First-principles data

| Compound | Symmetry | Method | Result | measured |
|---|---|---|---|---|
| LiMn₃(HSeO₃)₆(SeO₃)₂ | R-3 | r2SCAN+U | mean spins with what they induce (Mn) 4 μB | - |
| CsRbCdSn | P21/m | r2SCAN shifted to the HSE06 gap | theoretical onset above band gap 0.26 eV; onset of direct absorption at 10 per μm 1.58 eV; direct absorption at 589 nm 43 per μm; efficiency of an ideal solar cell 0.5 μm thick by direct absorption 15.3 % | - |
| MgZr2Mn | P4/mmm | r2SCAN | unscreened plasma energy of free electrons 4.32 eV; least unscreened plasma energy over polarisations 3.57 eV; lowest plasmon 14.50 eV; plasmonic quality −ε1/ε2 at 633 nm 0.11; sunlight absorbed by an opaque piece 41 %; daylight through a 10 nm film 21 % | - |
| TeO₂ | P-1 | r2SCAN | energy above hull 27 meV/atom; cohesive energy 3.68 eV/atom; density 5.60 g/cm³; formation energy with spin-orbit coupling -1.011 eV/atom | TeO2 (P41212): cohesive energy 3.57 eV per atom (heats of formation); TeO2 (P43212): formation enthalpy -322.7 kJ/mol (298.15 K); TeO2 (α (paratellurite), P41212): density 6 g/cm³ (single crystal) |
| SrIn₇Sn₄ | P-1 | r2SCAN | formation energy -0.1 eV per atom | - |
| Sc4Co2In5 | P2/m | r2SCAN | site moments (Co) 1.28 μB | - |
| MnTiVSe2S2 | Cm | r2SCAN | electron mass (along b) 0.66 m_e; electron mass (at 3° from a) 4.2 m_e; electron mass (at 3° from the normal to the ab plane) 20 m_e | - |
| ScRh3Ga2 | Cmmm | r2SCAN | states at the Fermi level 0.31 per eV per atom | - |
| C₁₅H₁₀ClNO₄S | P-1 | HSE06 | theoretical least direct gap 2.77 eV; theoretical band gap with spin-orbit coupling 2.66 eV | - |
| Ca₃(BH₄)₃(BO₃) | Cmc2₁ | r2SCAN shifted to the HSE06 gap | refractive index at long wavelengths 1.66; electronic permittivity 2.75; refractive index at 589 nm 1.68; birefringence at long wavelengths 0.016; birefringence at 589 nm 0.017; Abbe number 52 | - |
| Ca₃Mg₂Al₄ | C2/m | r2SCAN | states at the Fermi level 0.33 per eV per atom | - |
| C₁₅H₉ClO₂ | P-1 | r2SCAN+rVV10 | formation energy -0.1 eV per atom | - |
| Mn₂TaSe₆ | C2/m | r2SCAN+SOC | magnetic anisotropy constant 0.16 MJ/m³; magnetic anisotropy energy 0.099 meV per magnetic atom; magnetic anisotropy field 1.0 T; magnetic hardness parameter 1.11; bound on the energy product 32 kJ/m³; spin magnetisation 0.40 T | - |
| CaAg4Ge2 | Cmmm | r2SCAN | width of hyperbolic range 0.00 eV; mean interband ε2 from 800 to 2500 nm 22 | - |
| Pt₃CuSn | C2/c | r2SCAN | permittivity at 633 nm (ε1) -5.9; permittivity at 633 nm (ε2) 16 | - |
| KH2PO2 | C2/c | r2SCAN+SOC | valence spin splitting 0.00 meV; valence spin splitting coefficient α 0.00 eV Å; conduction spin splitting 0.00 meV; conduction spin splitting coefficient α 0.00 eV Å | - |
| KCuCdS₂ | P2/c | r2SCAN+rVV10 | quadrupole coupling size (S) 3.63 MHz; highest NQR line (S) 1.85 MHz | - |
| C₁₂H₂₂Se₂Si₂ | P-1 | r2SCAN+rVV10 | theoretical band gap 3.7 eV | - |
| (H3O)2LiTiF6 | C2/m | r2SCAN+U+rVV10 | site moments (Ti) 0.70 μB | - |
| Y3AlN | Pm-3m | r2SCAN | permittivity at 633 nm (ε1) 3.2; permittivity at 633 nm (ε2) 27 | - |
| Ta₂GaC | R3m | r2SCAN | resistivity times mean free path along worst axis 45.2 ×10⁻¹⁶ Ω m² | - |
| V₄AuGeN₂ | P-6m2 | r2SCAN | formation energy -0.8 eV per atom | - |
| KZnNpSe₃ | Cmcm | r2SCAN+rVV10 | quadrupole coupling size (Zn) 12.1 MHz; highest NQR line (Zn) 3.56 MHz | - |
| LaPt2Cu | R-3m | r2SCAN | mean interband ε2 from 800 to 2500 nm 31 | - |